First-principles data

Sn$_2$VMo$_2$S$_{10}$ (No. 164)
functional: PBEsol+DMFT
largest lasting moment of a d shell in the paramagnet: 1.001 μB
largest instantaneous moment of a d shell: 1.964 μB
mass enhancement of the quasiparticles: 1.732

KScNb$_2$O$_6$ (No. 121)
functional: GGA-PBEsol
volume: 12.0 Å³/atom

Mn$_3$Fe$_4$Co (No. 10), P = 15 GPa
functional: GGA-PBEsol
net moment: 1.52 μB/atom

AgCNS (No. 15), uniaxial strain ∥ [100]: -1.5%
functional: GGA-PBEsol
remark: doubtful: it relaxed to a cell whose proportions differ from the given one's by over 8%
computed smallest direct gap: 2.509 eV

C$_4$H$_{16}$Cl$_4$FeN$_2$ (No. 14)
functional: TM
largest spin moment on one atom: 3.446 μB

SnNbMoS6 (P3m1)
functional: r2SCAN+rVV10
density of states within about 0.2 eV of the Fermi level: 0.369 states/eV per atom

MgAlInHfO$_6$ (No. 146)
functional: GGA-PBEsol
shear modulus (Hill average): 82.26 GPa
Young's modulus (Hill average): 214.3 GPa
elastic constant C11: 327.6 GPa
elastic constant C12: 149.3 GPa
elastic constant C13: 108.5 GPa

Cu$_8$AgAu (No. 10)
functional: EAM (force field)
lowest optical phonon at the zone centre (negative if imaginary): 32.06 cm⁻¹

Cu$_6$GaSb (No. 25), strained +4.5% in shear between [001] and [100]
functional: r2SCAN meta-GGA
density of states within about 0.2 eV of the Fermi level: 0.259 states/eV per atom
energy relative to the unstrained cell: 4.173 meV/atom
shear stress: 2.330 GPa

gamma-manganese(IV) oxide (No. 12)
functional: HSE06 hybrid DFT
remark: not the ground state
largest spin moment on one atom: 2.757 μB
measured: MnO2 (P42/mnm): ordered moment 2.34 μB (for Mn)

Ca6Al2O (Fm-3m)
functional: AM05
density of states within about 0.2 eV of the Fermi level: 1.073 states/eV per atom

PuCoC$_2$ (No. 38)
functional: CHGNet 0.3.0 (machine-learned potential)
lowest optical phonon at the zone centre (negative if imaginary): 113.7 cm⁻¹